DFT results

crystal & space group & system & functional & remark & result & measured \\
\hline
gadolinium platinum boride (Gd$_2$PtB$_{10}$) & #55 & - & PBE+U & - & mean atomic volume 10.5 Å³/atom & - \\
Ta$_2$NbCN$_2$ & #6 & - & DFT (r2SCAN) & - & DOS near E$_F$ (about ±0.2 eV) 0.210 states/eV per atom & - \\
gallium aluminum nitride (Ga$_2$AlN$_3$) & #186 & - & PET-OMat-S (machine-learned potential) & - & E$_f$ -0.83 eV per atom & - \\
B20 NiSi & P213 & +3% uniaxial strain along [110] & PET-OMat-S (machine-learned potential) & - & mean atomic volume 11.5 Å³/atom & unstrained NiSi (Pnma): volume = 12.15 Å³/atom (diffraction) \\
NbTaN2 & P-6m2 & -1% biaxial strain in the (0001) plane & PET-OMAD-S (machine-learned potential) & - & E$_{strain}$ 4.028 meV atom⁻¹; average in-plane stress (σ$_{xx}$ + σ$_{yy}$)/2 (tensile > 0) -6.331 GPa & - \\
In$_5$P$_3$As$_2$ & #119 & - & DFT-PBEsol & - & cell length a 4.220 angstrom; cell length c 29.76 angstrom; ρ 5.119 g/cm3; mean nearest-neighbor separation 2.571 angstrom & - \\
B2NP & P3m1 & -1% biaxial strain in the (11-20) plane & GFN1-xTB (tight binding) & - & lowest zone-centre optic mode frequency (negative when imaginary) 262.5 cm-1 & - \\
Bi$_2$Te$_3$ (bismuth telluride) & - & two-dimensional crystal & DFT-PBEsol & without LO-TO splitting & highest phonon wavenumber at q = 0 (without LO–TO splitting) 148 cm-1 & - \\
titanium cobalt nickel silicide (Ti$_3$Co$_2$NiSi$_3$) & #38 & uniaxial strain ε = +1.5% along [100] & PET-OMat-S (machine-learned potential) & - & mean atomic volume 13.1 Å³/atom & - \\
hexagonal lanthanum oxide & - & -3% (0001) biaxial strain, out-of-plane dimension fixed & HSE06@PBE & - & calculated band gap 5.66 eV & unstrained La2O3 (P-3m1): band gap = 6.0 eV \\
MoSeTe & P63mc & - & hybrid DFT (HSE06) & - & calculated minimum direct energy gap 1.570 eV & - \\
lanthanum bismuth aluminum oxide (LaBiAl$_2$O$_6$) & #155 & - & SevenNet-l3i5 (machine-learned potential) & without LO-TO splitting & highest phonon wavenumber at q = 0 (without LO–TO splitting) 713 cm-1 & - \\
sodium lithium manganese sulfide (NaLiMn$_2$S$_4$) & #25 & +0.5% (001) biaxial strain & SevenNet-l3i5 (machine-learned potential) & not the ground state & E$_{strain}$ 0.249 meV atom⁻¹; average in-plane stress (σ$_{xx}$ + σ$_{yy}$)/2 (tensile > 0) 0.452 GPa & - \\
Sn$_2$Si$_4$C$_3$Ge$_3$ & #156 & - & DFT (r2SCAN) & - & E$_f$ 0.41 eV per atom & - \\
manganese bismuth sulfide (MnBi$_2$S$_4$) & - & two-dimensional crystal, in-plane strain: +1%, biaxial & hybrid DFT (HSE06) & - & calculated band gap 1.72 eV & - \\
HfGeSi$_4$N$_8$ & #160 & - & DFT (LDA) & - & mean atomic volume 9.3 Å³/atom & - \\